crystal  space group  case  method  remark  result  measured
GaBPSb  P3m1  -  DFT-PBEsol  -  atomic volume 19 Å³/atom  -
wurtzite InN  -  under an applied pressure of 3 GPa  AM05  -  atomic volume 15 Å³/atom  InN (P63mc) at ambient pressure: volume = 15.39 Å³/atom (diffraction)
antifluorite K2S  -  -  DFT-PBEsol  -  calculated Eg 2.4 eV  -
β-brass (ZnCu)  Pm-3m  -  DFT-r2SCAN  -  average DOS within approximately ±0.2 eV of the Fermi level 0.235 states/eV per atom; average band velocity magnitude at EF 13.40 10⁵ m/s; isotropic shear modulus μ (Hill approximation) 41.20 GPa; Hill Young's modulus EH 112.2 GPa; C11 146.7 GPa; C12 129.0 GPa  shear modulus = 36.9 GPa (298 K, Hill average of single-crystal elastic constants, ultrasonic), C11 = 129.1 GPa (single crystal), C12 = 109.7 GPa (298 K, adiabatic); ZnCu (bcc): Young's modulus = 98.067 GPa (polycrystal)
zincblende GaP  F-43m  (001) biaxial strain, ε∥ = +2.4%, ε⊥ = 0  revPBE  doubtful  conduction-band effective mass 0.10 m_0  GaP (F-43m): electron mass = 0.25 m_e (n-type, cyclotron mass, B along [100], pulsed-field cyclotron resonance)
O3-NaRhO2  R-3m  -  PET-OMAD-S (machine-learned potential)  -  K0 124 GPa  -
NaMoO2  R-3m  -  PET-OMAD-S (machine-learned potential)  -  atomic volume 10 Å³/atom  -
galena (PbS)  -  Pmmn before relaxation  DFT-PBEsol  -  in-plane (⊥ c) lattice thermal conductivity at room temperature 2.062 W/mK; c-axis κ_lat at room temperature 2.117 W/mK  thermal conductivity = 2.3 W/(m K) (galena), thermal conductivity = 2.5 W/(m K) (300 K, experimental lattice conductivity quoted from El-Sharkawy 1983)
In2GaAs2Sb  I-4m2  -  DFT-PBEsol  -  minimum optical phonon frequency ω_min at the Γ point (imaginary modes negative) 37.21 1/cm  -
B2AlN3  I-4m2  -  DFT-r2SCAN  -  atomic volume 7 Å³/atom  -
Li  Im-3m  -  DFT-PBE  -  average DOS within approximately ±0.4 eV of the Fermi level 0.491 states/eV per atom  -
face-centered cubic Ag  -  -  rev-vdW-DF2  -  C44 45.08 GPa; νH 0.363; aggregate compressional wave velocity VP 3.680 km/s; shear sound speed (polycrystalline) 1.707 km/s; ΘD (elastic) 219.5 K  C44 = 43.7 GPa (single crystal), Poisson's ratio = 0.379 (298 K), longitudinal speed of sound = 3.6 km/s (approximate), transverse speed of sound = 1.66 km/s (polycrystal), Debye temperature = 220 K (fcc)
tr3-CaSi2  -  -  DFT-r2SCAN  doubtful  Drude ħω_p (ab-plane component) 1.818 eV  -
KTaO3  Pm-3m  uniaxially strained by -1.5% along [001]  DFT-PBEsol  -  minimum optical phonon frequency ω_min at the Γ point (imaginary modes negative) -26.49 1/cm  -
MgCdSe2  P3m1  on the lattice of MgZnSe2  MS2  -  orientationally averaged effective hole mass (harmonic average) 0.420 m_0  -
beta-GaN  -  -  DFT-PBE  -  atomic volume 12 Å³/atom  GaN (P63mc): volume = 11.52 Å³/atom (diffraction)